r2SCAN+SOC gives rhombohedral Li₄Ag₂PbBi (112̄0) (R3m) (film 9.4 angstroms in thickness) a workfunction of 3.97 eV.
PBE gives Ta2N2SeS (P4mm) a computed E_g of 0.00 eV.
PBE predicts that the (110) surface of SnGeO4 (I41md) (9.2 Å film) has an E_vac − E_VBM of 8.08 eV.
PBEsol gives In2O3 (Pbcn) (remark: doubtful) a direction-averaged hole mass m_h (harmonic mean) of 2.166 m₀.
PBE predicts that orthorhombic DyCoSi (100) (Pnma) (film 3.5 angstroms in thickness) has a density of states within about 0.2 eV of the Fermi energy of 2.378 states/eV per atom, an electron spin polarization in an energy window around E_F of -89.25 % and a maximum local spin moment of 4.511 μ_B.
PBEsol predicts that orthorhombic ZrTi₂N₃ (010) (Immm) (film 8.8 angstroms in thickness) has a workfunction of 2.72 eV.
SevenNet-l3i5 (machine-learned potential) gives a neutral Al-on-Ti antisite in TiCo2Al (P4/mmm) (32-atom cell, from the pure elements) an energy of formation of -0.62 eV.
PBEsol gives a film, in (110) orientation, of LiAlF₄ (thickness of about 9 Å, with substitution of the outermost F by Br) a mean nearest-neighbour distance of 1.790 Å, a distance between the outermost atomic planes of 9.918 Å and a nearest-neighbor distance between a substituted site and the rest of the film of 2.267 Å.
HSE06@PBE gives tetragonal Ga₄AlAs₅ (100) (I4̄) (film 18.0 angstroms in thickness) a conduction band minimum below the vacuum level of 3.78 eV.
PET-OMat-S (machine-learned potential) predicts that orthorhombic SnSi₂Ge₃ (Imm2) has an arithmetic mean of the Voigt and Reuss shear moduli of 40.87 GPa, a VRH Young's modulus of 100.0 GPa, a VRH Poisson's ratio of 0.224, a H_V (empirical estimate) of 6.171 GPa, a longitudinal wave velocity of the polycrystalline aggregate of 5.062 km/s and a transverse sound velocity v_t of the polycrystalline aggregate of 3.020 km/s.
PBEsol gives HfO2 (P42/nmc) (remark: doubtful: it includes the strain energy of another functional's geometry) an E_form of -3.65 eV per atom. Experiment gives HfO2 (hafnia) a formation enthalpy of -1113 kJ/mol (298.15 K).
r2SCAN gives Sr at the La position (Sr_{La}) in AuCu3-type LaSn₃ (substituted fraction x = 1/8) a density of states within about 0.4 eV of the Fermi energy of 0.520 states/eV per atom.
vdW-DF-cx predicts that S substituting for C in Zr2AlC MAX phase (P63/mmc) (1 in 8) (remark: doubtful: it includes the strain energy of another functional's geometry) has an energy of substitution of -1.25 eV.
PET-OMat-S (machine-learned potential) gives the (001) surface of HfZr2N3 (I4/mmm) (6.8 Å film) a specific surface energy of 1.19 J m⁻².
SCAN predicts that Sb at the Si position (Sb_{Si}) (site 5 of 7) in monoclinic SnSi₇C₈ (Cm) (substituted fraction x = 1/14) has a computed largest E_g near the Fermi energy of 1.845 eV and a computed electronic gap between occupied and empty levels of 0.000 eV.
PBEsol gives a 2D sheet of InTe a conduction band minimum below the vacuum level of 3.71 eV.
PBEsol gives trigonal AlB₂P₂As (P3m1) a unit-cell edge length a of 3.344 Å, a cell parameter along the c axis of 8.982 Å, a density of 3.540 g/cm³, a mean nearest-neighbour distance of 2.070 Å and a shortest nearest-neighbor distance of 1.968 Å.
revPBE gives a neutral O interstitial in tetragonal ZrOS (P4/nmm) (24-atom cell, from the pure elements) (remark: doubtful: it includes the strain energy of another functional's geometry) an energy of formation of 0.40 eV.
PBE predicts that cubic Li₄NaAg₃S₄ (P4̄3m) has a direction-averaged hole mass m_h (harmonic mean) of 0.486 m₀, an arithmetic mean of the Voigt and Reuss shear moduli of 16.90 GPa, a VRH Young's modulus of 45.25 GPa, a highest Gamma-point phonon wavenumber of the calculated cell of 317.8 cm^-1 and a mixing energy relative to LiAgS and LiNaS in the F4̄3m structure of 2.081 meV atom⁻¹.
PET-MAD-S 1.6 (machine-learned potential) gives the (100) surface of ZrPtSi2 (Pmn21) (8.1 Å film) a specific surface energy of 1.47 J m⁻².
SCAN gives monoclinic In₃PAs₂ (100) (C2) (film 6.3 angstroms in thickness) a computed E_g (direct) of 0.536 eV. In experiments on bulk In3PAs2 (alloy, F-43m), the band gap is 0.7 eV (0 K, transmission edge and photoluminescence).
PBE predicts that tetragonal SrCaTi₂O₆ (100) (I4̄2m) (film 8.1 angstroms in thickness) has an E_vac − E_VBM of 6.26 eV.
r2SCAN+D3(BJ) predicts that a sheet of SnSSe (Cm) (1 layer) (remark: doubtful) has a conduction band minimum below the vacuum level of 5.21 eV.
RPBE gives In at the Cd position (In_{Cd}) in trigonal Mg₂CdPAs (P3m1) (substituted fraction x = 1/6) (remark: doubtful: it includes the strain energy of another functional's geometry) an energy of substitution of 0.58 eV.